formula; symmetry; system; method; remark; result; observed
IrBaK₂O₄; I-4m2; -2% isotropic strain within the (001) plane; PBEsol+SOC; -; "highest spin magnetic moment among all atomic sites 1.379 μB; magnitude of the largest atomic orbital magnetic moment 0.078 μB"; -
Nb₂NiLaO₇Cl; P4/mmm; -; r²SCAN; -; highest spin magnetic moment among all atomic sites 1.708 μB; -
GdHO₂; P2₁/m; -; PBEsol; -; highest spin magnetic moment among all atomic sites 6.792 μB; -
Mn₂TiTe₆; C2/m; shear strain of +1.5% between the [010] and [001] directions; HSE06; -; highest spin magnetic moment among all atomic sites 3.823 μB; -
MnK₂F₄; Fmmm; -; HSE06; -; highest spin magnetic moment among all atomic sites 4.615 μB; MnK2F4 (K2NiF4 type, I4/mmm): ordered moment = 4.54 μB (single crystal, for Mn, 4.2 K, neutron scattering)
NbTiVS₆; Cm; -1.5% [010] uniaxial strain; HSE06+D3(BJ); -; highest spin magnetic moment among all atomic sites 1.400 μB; -
OsCaF₆; R-3m; -; SCAN+rVV10; -; highest spin magnetic moment among all atomic sites 1.609 μB; -
U3O8; P-62m; -; r²SCAN; -; highest spin magnetic moment among all atomic sites 0.593 μB; -
CrRbS₂; C2/c; using the RbCrSe₂ cell parameters; r²SCAN; -; highest spin magnetic moment among all atomic sites 2.626 μB; -
C₈H₂₀AsLiO₄; C2/c; at 6 gigapascals; HSE06+D3(BJ); -; highest spin magnetic moment among all atomic sites 0.769 μB; -
AlNiCoNb; F-43m; -; r²SCAN; doubtful; highest spin magnetic moment among all atomic sites 1.410 μB; -
CdCrF6; R-3; -; HSE06; -; highest spin magnetic moment among all atomic sites 1.743 μB; -
MnLa₂CdO₆; R-3; -; r²SCAN+rVV10; -; highest spin magnetic moment among all atomic sites 2.632 μB; -
Fe₃PO₇; R3m; using the Ni₃PO₇ cell parameters; HSE06; -; highest spin magnetic moment among all atomic sites 4.241 μB; Fe3PO7 (R3m): ordered moment = 4.14 μB (for Fe, at 4.5 K, by neutron diffraction, on a powder)
CoAg₂GeSe₄; Pmn2₁; 90° magnetic spiral; HISS; -; highest spin magnetic moment among all atomic sites 2.460 μB; -
NiBa₃O₄; R-3c; -; HSE06; -; highest spin magnetic moment among all atomic sites 1.484 μB; -
Cd3MnS3Se; Amm2; +2% biaxial strain in the (001) plane; HSE06; -; highest spin magnetic moment among all atomic sites 4.485 μB; -
HNiOCl; Cm; 120° magnetic spiral; HSE06; -; "highest spin magnetic moment among all atomic sites 1.684 μB; energy measured from the state obtained with initially parallel spins 5.350 meV per Ni atom"; -
MnBeO₂; I-42d; -; mBJ; not the ground state; highest spin magnetic moment among all atomic sites 4.448 μB; -
HMnOCl; Cmc2₁; -; HSE06; -; highest spin magnetic moment among all atomic sites 4.589 μB; -
SnEu₂SeTe₂; Imm2; -; HSE06; -; highest spin magnetic moment among all atomic sites 6.722 μB; -
PtMn₂Ti; P4/mmm; udud magnetic order; r²SCAN; -; highest spin magnetic moment among all atomic sites 3.274 μB; -
Sn₂Mn₃S₂; R-3m; -; PBEsol; -; highest spin magnetic moment among all atomic sites 1.738 μB; -
GaCr; Fd-3m; -; PBEsol; -; highest spin magnetic moment among all atomic sites 1.703 μB; -